[PBE0@PBE] monoclinic Na2CO3 (C2/m), (001) in-plane biaxial strain of +0.75%: theoretical smallest direct gap = 6.473 eV
[HSE06] sphalerite-type CdSe: theoretical smallest direct gap = 1.173 eV; vs experiment: band gap = 1.7 eV (zincblende, 300 K)
[PBE+D4] tetragonal GaPO4 (I-4): theoretical smallest direct gap = 4.974 eV; vs experiment: GaPO4 (P3121): band gap = 7.1 eV
[GW (G0W0@PBE)] tetragonal AgO4I (I-42m), (001) in-plane biaxial strain of +2%: theoretical smallest direct gap = 2.349 eV